Task: estimate the PBEsol result for MgLaLuO4 (I4mm).
Answer: volume 12.3 Å³/atom

Q: What does PBEsol give for TaNb7C4N4 (C2) ((001) plane strained biaxially by +2.4%)?
A: The volume is 11.3 Å³/atom.

Q: What does SevenNet-l3i5 (machine-learned potential) give for CuPO2 (P4mm)?
A: The volume is 10.1 Å³/atom.

Q: What does PBE+U give for EuIr2Ga3 (Cmcm)?
A: The volume is 19.1 Å³/atom.

Q: What does PBE give for Ga3AlP2Sb2 (Pmm2)?
A: The volume is 25.2 Å³/atom.

Task: estimate the PBE result for cubic perovskite CaTiO3.
Answer: volume 11.7 Å³/atom
Experiment gives CaTiO3 (Pnma) a volume of 11.17 Å³/atom (diffraction).

Q: What does vdW-DF2 give for MgZn2O3 (Imm2)?
A: The volume is 12.9 Å³/atom.

Q: What does PBEsol give for cubic perovskite BaTiO3?
A: The volume is 12.7 Å³/atom.
Measurements on BaTiO3 (Pm-3m) find a volume of 12.87 Å³/atom (diffraction).

Task: estimate the GFN1-xTB (tight binding) result for rock salt SiC (Fm-3m) (uniaxial [111] strain of +1.2%).
Answer: volume 9.3 Å³/atom
In experiments on unstrained SiC (R3m), the volume is 10.35 Å³/atom (diffraction).

Q: What does PBEsol give for RhCo (R-3m) (uniaxial [0001] strain of +0.8%)?
A: The volume is 12.3 Å³/atom.

Task: estimate the MACE-MPA-0 (machine-learned potential) result for Fe3Rh3AsP2 (Pm).
Answer: volume 13.1 Å³/atom

Q: What does r2SCAN give for Zn3Se2S (Cmc21)?
A: The volume is 21.7 Å³/atom.

Task: estimate the vdW-DF result for BiCuSeO (P4/nmm) ((110) plane strained biaxially by -1%).
Answer: volume 18.8 Å³/atom

Q: What does LDA give for Li2CdPb (Fm-3m)?
A: The volume is 18.0 Å³/atom.
Experimentally, it has a volume of 18.71 Å³/atom (diffraction).

Q: What does PBE+U give for SiO2 (P6222)?
A: The volume is 14.0 Å³/atom.
Experimentally, SiO2 (P6222) has a volume of 13.23 Å³/atom (diffraction).

Task: estimate the LDA result for In2GaP3 (Cm) ((001) plane strained biaxially by -1%).
Answer: volume 22.7 Å³/atom

Q: What does rSCAN give for Ta3Si5C8 (P-4)?
A: The volume is 11.7 Å³/atom.

Q: What does SevenNet-0 (machine-learned potential) give for Mn2PCl (R-3m) (remark: not the ground state)?
A: The volume is 18.1 Å³/atom.

Task: estimate the PBE+D3(BJ) result for As2Sb2SeTe5 (R3m).
Answer: volume 28.3 Å³/atom

Task: estimate the PBEsol result for ordered Sc0.8In0.2N (Immm).
Answer: volume 11.5 Å³/atom

Task: estimate the PBE+D3(BJ) result for 3R-GaSe ((0001) plane strained biaxially by +1.5%).
Answer: volume 24.9 Å³/atom
When unstrained GaSe (P63/mmc) is measured, the volume is 24.24 Å³/atom (diffraction).

Task: estimate the AM05 result for PtNi3Cu2Al4 (P3m1).
Answer: volume 13.6 Å³/atom

Task: estimate the PET-OMat-S (machine-learned potential) result for Cs5Sr2Bi3 (I4/mmm).
Answer: volume 53.1 Å³/atom

Q: What does MEAM (force field) give for Fe2CoNi (P4/mmm)?
A: The volume is 11.6 Å³/atom.